When monoclinic TaNbW2 (P2/m, no. 10) (+2% biaxial strain in the (001) plane) is calculated with GGA-PBE, the computed VBM–CBM gap is 0.00 eV. We ran GGA-PBEsol on trigonal Pb6SeS2Te3 (P31m, no. 157) and found that its computed VBM–CBM gap is 0.95 eV. When B2Al3As3Sb2 (R3m) is calculated with HSE03, the computed VBM–CBM gap is 0.00 eV. We ran HSE06@PBE on rhombohedral lithium bismuthate (LiBiO3) (R-3c, no. 167) (on the lattice of LiNbO3) and found that its computed VBM–CBM gap is 2.72 eV. In the lab, unstrained LiBiO3 (Pccn) shows an optical gap of 1.63 eV (diffuse reflectance). We ran HSE06@PBE on a sheet of PbSnS2 (-0.75% biaxial strain in its plane) and found that its computed VBM–CBM gap is 1.84 eV. We ran GW (G₀W₀@PBE) on cubic hafnium(IV) silicate (HfSiO4) (F-43m, no. 216) (-2.25% biaxial strain in the (001) plane, other dimensions held) and found that its computed VBM–CBM gap is 7.01 eV. When unstrained HfSiO4 (amorphous) is measured, the band gap is 6.0 eV. When monoclinic Sn2S3Se (P21/m, no. 11) (-0.75% biaxial strain in the (001) plane) is calculated with LDA, the computed VBM–CBM gap is 0.62 eV. When monoclinic WMo2S6 (Cm, no. 8) (+1.5% uniaxial strain along [010], other dimensions held) is calculated with HSE06@PBE, the computed VBM–CBM gap is 1.30 eV. When Au2O3 (Fdd2) is calculated with GGA-PBE, the computed VBM–CBM gap is 0.85 eV. When MoSeTe (P63mc) is calculated with HSE06@PBE, the computed VBM–CBM gap is 0.94 eV. We ran GGA-PBEsol on B20 ruthenium monosilicide and found that its computed VBM–CBM gap is 0.23 eV. In the lab, it shows a band gap of 0.26 eV (electrical transport). When half-Heusler ScPtSb is calculated with GW (G₀W₀@PBE), the computed VBM–CBM gap is 0.82 eV.